r2SCAN meta-GGA gives zinc-blende ZnS (F-43m) an average volume per atom of 19.6 Å3/atom. When it is measured, the volume is 20.51 Å³/atom (diffraction).
BLYP predicts that Ti2AlC MAX phase (P63/mmc) has an elastic stiffness constant C33 of 243 GPa, an elastic stiffness constant C44 of 94.3 GPa and an elastic stiffness constant C66 of 109 GPa.
MACE-MPA-0 (a learned potential that was trained on PBE), at its own relaxed structure and not DFT's gives plattnerite (O₂Pb) an average volume per atom of 14.9 Å3/atom. Experiment gives it a volume of 13.87 Å³/atom (diffraction).
HSE06+D3 gives cotunnite-type CaH2 (Pnma) a calculated lowest direct bandgap of 4.91 eV.
DFT (PBEsol) predicts that tetragonal Cu₂Se₄SnZn (No. 121) has a formation enthalpy of -0.36 eV atom⁻¹. Measurements on Cu2Se4SnZn (I-4) find a formation enthalpy of -392 kJ/mol, or -0.5079 eV/atom (calorimetry of direct synthesis from the elements).
r²SCAN+D4 predicts that pyrite-type As₂Si (No. 205) has a unit-cell parameter a of 6.026 Å. In experiments on As2Si (Pa-3), a = 6.023 Å (diffraction).
SCAN predicts that rhombohedral F₃Ti has a unit-cell parameter a of 5.520 Å and a c-axis length of 13.532 Å. When it is measured, a = 5.44, c = 13.61 Å (VF3 type).
G₀W₀@r²SCAN gives olivine-type GeMg₂Se₄ (r2SCAN-optimized structure) a calculated lowest direct bandgap of 3.17 eV. When it is measured, the band gap is 2.02 eV (orthorhombic, single crystal).